DFT results

With v2-sregTM, we obtain for a 2D form of hexagonal GeS [No. 186] (3-layer stack) a calculated lowest direct band-gap energy E<sub>dir</sub> of 0.952 eV. When bulk GeS (Pnma) is measured, the smallest direct gap is 1.6 eV (single crystal, room-temperature absorption).